First-principles data

When orthorhombic Pb3C2Ge (space group Imm2) is calculated with vdW-DF-C09, the bulk modulus B is 62 GPa. When orthorhombic SnGe2C3 (space group Imm2) is calculated with PET-MAD-S 1.6 (machine-learned potential), the bulk modulus B is 163 GPa. We ran PET-OMat-S (machine-learned potential) on rhombohedral TiNbH4 (space group R-3m) and found that its bulk modulus B is 157 GPa. When sphalerite (zinc(II) sulfide) is calculated with DFT-PBEsol, the bulk modulus B is 80 GPa. As measured, ZnS (F-43m) has a bulk modulus of 77.1 GPa.